First-principles data

We ran PBEsol on Nb<sub>2</sub>Ni (Fmmm) (Fmm2 site ordering) and found that its volume is 15 Å³ per atom.
We ran r2SCAN on Ir<sub>7</sub>Ga (Fm-3m) and found that its volume is 14 Å³ per atom.
We ran MACE-MPA-0 (machine-learned potential) on CrCo<sub>4</sub>Ga<sub>3</sub> (Pmmm) and found that its volume is 12 Å³ per atom.
As measured, unstrained HgI (I4/mmm) has a volume of 34.92 Å³/atom (150 K, diffraction). We ran rev-vdW-DF2 on dimercury diiodide (HgI) (I4/mmm) (-2% isotropic strain within the (001) plane) and found that its volume is 34 Å³ per atom.
We ran MACE-MPA-0 (machine-learned potential) on Pt2CuAl (P2/m) and found that its volume is 14 Å³ per atom.
When LuAgO2 (P63/mmc) is calculated with r2SCAN, the volume is 16 Å³ per atom.
Experimentally, V3Si (Pm-3n) has a volume of 13.24 Å³/atom (diffraction). When A15 V3Si (Pm-3n) is calculated with PBEsol, the volume is 13 Å³ per atom.
When Ti<sub>3</sub>Se<sub>2</sub>Te<sub>4</sub> (P-6m2) is calculated with r2SCAN+rVV10, the volume is 27 Å³ per atom.
We ran PET-OMAD-S (machine-learned potential) on Cu<sub>4</sub>Al<sub>2</sub>InBS<sub>8</sub> (C2) (+0.5% isotropic strain within the (001) plane) and found that its volume is 18 Å³ per atom.
We ran HSE06 on AuIn (Pnma) (uniaxially strained by +3.6% along [100]) and found that its volume is 21 Å³ per atom.
We ran SevenNet-l3i5+D3(BJ) (machine-learned potential) on In4GaAs5 (I-4) and found that its volume is 27 Å³ per atom.
In the lab, unstrained GaTe (C2/m) shows a volume of 29.94 Å³/atom (diffraction). When rock-salt GaTe (Fm-3m) (+0.75% uniaxial strain along [001]) is calculated with rSCAN, the volume is 25 Å³ per atom.
We ran PBEsol on PbMgSn2SeS3 (Cm) and found that its volume is 24 Å³ per atom.
When PtAg (R-3m) (+1% isotropic strain within the (0001) plane) is calculated with PBEsol, the volume is 16 Å³ per atom.
In experiments on C4N5S3 (P-1) at ambient pressure, the volume is 13.91 Å³/atom (293 K, diffraction). When C<sub>4</sub>N<sub>5</sub>S<sub>3</sub> (P-1) (P = 3 GPa) is calculated with rVV10, the volume is 12 Å³ per atom.
We ran MACE-MPA-0 (machine-learned potential) on HfZrVN<sub>2</sub> (Cm) and found that its volume is 13 Å³ per atom.
We ran r2SCAN on PtRhNiAl<sub>3</sub> (P4mm) (uniaxially strained by -2.4% along [110]) and found that its volume is 13 Å³ per atom.
When Mg<sub>2</sub>AgGaTe<sub>3</sub>Se (Cm) (Cm ordered phase, 67% dissimilar pairs) is calculated with HSE06, the volume is 31 Å³ per atom.
When Sr2Ni3O8 (C2/m) is calculated with PBEsol, the volume is 12 Å³ per atom.
We ran r2SCAN+D3(BJ) on zirconium disulphide (ZrS<sub>2</sub>) (R-3m) and found that its volume is 23 Å³ per atom.
We ran PBEsol on lithium zinc orthosilicate (Li<sub>2</sub>ZnSiO<sub>4</sub>) (C2/m) and found that its volume is 8 Å³ per atom.
We ran PET-OMat-S (machine-learned potential) on Sc<sub>3</sub>Ni<sub>2</sub>Al (P4/mmm) and found that its volume is 17 Å³ per atom.
We ran PET-OMat-S (machine-learned potential) on TlPbIBr<sub>2</sub> (Cmc2<sub>1</sub>) and found that its volume is 39 Å³ per atom.
We ran r2SCAN on ordered Ca<sub>2</sub>Cu<sub>4</sub>Sn<sub>0.5</sub>Ge<sub>0.5</sub>As<sub>3</sub> (I-42m) and found that its volume is 18 Å³ per atom.